## tantalum vanadium silicide (Ta2V3Si) [P6_3/mmc, no. 194]
r2SCAN results
vF (rms): 2.76 10⁵ m/s
plasma frequency along the a axis: 3.12 eV
unscreened plasma frequency along b: 3.12 eV
ωp,c: 4.02 eV

## Li4MoO5 [C2/c]
r²SCAN+U, harmonic results
lowest optical phonon frequency at Γ from r2SCAN+U (negative if imaginary): -145 cm⁻¹
r2SCAN+U wavenumber of the highest optical mode at Γ excluding the non-analytical term: 823 cm⁻¹
lowest phonon frequency at cell-doubling wave vectors (r2SCAN+U, negative if imaginary): -141 cm⁻¹
frequency of the most unstable phonon mode from r²SCAN+U (negative, or 0 if all modes are stable): -145 cm⁻¹
upper limit of the r²SCAN+U phonon spectrum: 836 cm⁻¹

## Al3CuSb2Te2 [P-4m2, no. 115], temperature: 300
Boltzmann equation in r²SCAN results
average lattice thermal conductivity at 300 K (r2SCAN): 14.9 W/m·K
lattice thermal conductivity along the least conductive direction at 300 K (BTE, r2SCAN): 10.54 W/m·K
κL,max/κL,min at 300 K (r2SCAN, BTE): 1.62
mean phonon Γ/ω at 300 K (r2SCAN BTE): 0.76 %
relative coherence contribution to the lattice thermal conductivity at 300 K (BTE, r2SCAN): 0.41 %

## RhIr4 [I4/m]
r2SCAN results
density ρ: 20.55 g/cm^3
signed distance to the hull of all other phases (positive above): 3 meV per atom
E_coh per atom: 6.78 eV atom⁻¹
density of states at the Fermi energy: 0.99 per eV per atom

## KMoO2 [R-3m]
r²SCAN+U results
magnetic moment: 0.00 μB per atom

## LiCoO2 [Fd-3m]
r2SCAN results
heat of formation: -1.75 eV atom⁻¹
expt.: LiCoO2 (R-3m): formation enthalpy = -678.1 kJ/mol (powder, 298 K, high-temperature oxide melt drop solution calorimetry)

## MgThAsN [P4/nmm, no. 129]
r2SCAN results
average sound velocity vm: 2.59 km s⁻¹
max. P-wave velocity VP over all directions: 5.17 km s⁻¹
minimum sound velocity over all directions: 1.80 km s⁻¹
characteristic acoustic impedance of the polycrystalline material: 30.7 MRayl
Cahill–Watson–Pohl κL,min at T = 300 K: 0.65 W/m·K

## AlBS3 [P6_3, no. 173]
r2SCAN results
magnetic moment: 0.00 μB per atom